Simulation summary

When the (0001) hexagonal Pt₂Si₃ surface in P6₃/mmc is calculated with DFT-r2SCAN, the work function is 4.34 eV. We ran DFT-HSE06 on orthorhombic ordered Ge₀.₅Si₀.₅S₂ in I222 and found that its formation energy is -0.57 eV/atom. When the (110) tetragonal Ga₂MgGeN₄ surface in I4̄2m is calculated with r²SCAN+rVV10 (remark: from the mean of two faces 0.9 eV apart), the semilocal electron affinity is 3.46 eV and the semilocal ionisation energy is 6.05 eV. When trigonal BiTeBr in P3m1 is calculated with the study of doping limits (r²SCAN+rVV10, against HSE06's band edges), the n-type doping limit below the conduction-band bottom is 0.13 eV and the p-type doping limit above the valence-band top is 0.27 eV. When La15BiGa16O48 in R32 is calculated with DFT-HSE06, the calculated band gap is 5.13 eV. We ran DFT-r2SCAN on the (101) tetragonal Ti₂Ge surface in I4/mcm and found that its work function is 3.65 eV. We ran DFT-r2SCAN on Ho2O2Se in P-3m1 and found that its electrons' distance to the next band at their edge is 2.57 eV, its holes' least distance to the next band, among the states near their edge is 0.00 eV, its hole mass in the lightest direction is 0.52 mₑ, its hole mass in the heaviest direction is 4.53 mₑ, its distance from the holes' edge to the other spin's is 0.00 eV and its holes' distance to the next band at their edge is 0.00 eV. We ran DFT-r2SCAN on the (001) surface of Si2BAs in I-42d and found that its surface energy is 1.56 J/m2. We ran r²SCAN+rVV10 on tetragonal Ge₇OsTe₁₆ in I4̄ and found that its magnetic moment is 0.00 μB/atom. We ran DFT-r2SCAN on hexagonal CoFe₄Th in P6̄m2 and found that its shear modulus is 61 GPa and its Young's modulus is 160 GPa. When the (100) monoclinic HgPbAg₂Se₂S₂ surface in C2 is calculated with r²SCAN+rVV10, the surface energy is 0.36 J/m2. When Sc3Ga5O12 in P-1 is calculated with DFT-r2SCAN, the shear modulus is 72 GPa and the Young's modulus is 188 GPa. When Cu2CdIn2Se5 in Cm is calculated with the study of doping limits (r²SCAN+rVV10, against HSE06's band edges), the n-type doping limit below the conduction-band bottom is -0.13 eV and the p-type doping limit above the valence-band top is 0.04 eV. When cubic perovskite FeSrO₃ in Pm3̄m is calculated with DFT-r2SCAN, the shear modulus is 105 GPa and the Young's modulus is 257 GPa. We ran DFT-r2SCAN on tetragonal Sn₁₆VCa₄₇O₁₆ in I4/mmm and found that its density is 3.83 g/cm³, its energy above competing phases is 14 meV/atom, its cohesive energy is 4.28 eV/atom and its states at Fermi level is 0.00 per eV per atom. We ran DFT-r2SCAN on the (221) surface of Hf2MnSi2 in P4/mbm and found that its work function is 4.12 eV. We ran DFT-HSE06 on Cs4Ca3Cl10 in I4/mmm and found that its calculated band gap is 6.65 eV. We ran r²SCAN+rVV10 on the (213̄0) hexagonal CoCaOS surface in P6₃mc and found that its surface energy is 1.08 J/m2. When cubic ZrBaO₃ in Pm3̄m is calculated with r²SCAN+rVV10, the volume is 14.8 Å³/atom. As measured, it has a volume of 14.73 Å³/atom (diffraction). When rhombohedral Al₇Ta₄Ti₂ in R3̄m (compare: mixture) is calculated with DFT-PBEsol, the volume in PBEsol is 16.01 Å³ per atom, the formation energy in PBEsol is -0.286 eV per atom and the largest moment on an atom in PBEsol is 0.00 μB. When orthorhombic perovskite VCaO₃ is calculated with r²SCAN+U, the calculated band gap is 0.35 eV. When monoclinic Sn₃Ag₇ in C2/m is calculated with r²SCAN+rVV10, the shear modulus is 20 GPa and the Young's modulus is 56 GPa. When monoclinic CaSbS₂Br in C2/m is calculated with a hybrid's calculation of manganese's light (HSE06 ΔSCF on r²SCAN+U's structure, scaled to measurement), the energy of Mn²⁺'s emission is 1.875 eV. When trigonal AlGaAg₂O₄ in P3̄m1 is calculated with DFT-HSE06, the calculated least direct gap is 3.79 eV.